DFT results

Compound; Symmetry; System; Theory; Remark; Result; experimental value
AlAs; -; (001) film, ca. 8 Å thick; PW91; -; work function φ 4.80 eV; -
(001) Mg4Ni3 surface; #12; 10.7 Å thick; AM05; doubtful: it includes the strain energy of another functional's geometry; E_surf 1.08 J m⁻²; -
MoReSe3S; -; sheet; DFT (PBEsol); -; enthalpy of formation -0.47 eV atom⁻¹; -
Ge3Si3N8; #6; oxygen dopant on a nitrogen site (site 4 of 8), site fraction 1/16; DFT (r2SCAN); -; "cell parameter a 7.844 Å; cell parameter along the b axis 3.000 Å; unit-cell parameter c 7.904 Å; average distance from the dopant site to its 3 nearest neighbors 1.873 Å; change in average atomic volume 1.467 %"; -
BN; F-43m; -; DFT (LDA); -; atomic volume 5.8 Å³/atom; volume = 5.91 Å³/atom (diffraction)
(100) Sr2ZrTiO6 surface; #87; 5.6 Å thick; DFT (PBE); doubtful: it includes the strain energy of another functional's geometry; E_surf 0.89 J m⁻²; -
TiTa2Co9; #156; -; SevenNet-0 (machine-learned potential); -; enthalpy of formation -0.19 eV atom⁻¹; -
Zr2Ti2VN5; Imm2; -; PET-OMat-S (machine-learned potential); -; lowest zone-center optical phonon frequency (negative if imaginary) 97.85 1/cm; -
WSSe; #164; sheet, layer count 2; LDA+SOC; -; conduction band minimum below the vacuum level 4.58 eV; -
L10 NiPd; -; -; PET-OMat-S (machine-learned potential); -; lowest zone-center optical phonon frequency (negative if imaginary) 180.5 1/cm; -
Ba2PtAuAs2; P-6m2; -; DFT (PBE); -; lowest zone-center optical phonon frequency (negative if imaginary) 45.63 1/cm; -
Be2Pb2AsP3; #160; -; DFT (PBEsol); -; calculated bandgap energy 0.00 eV; -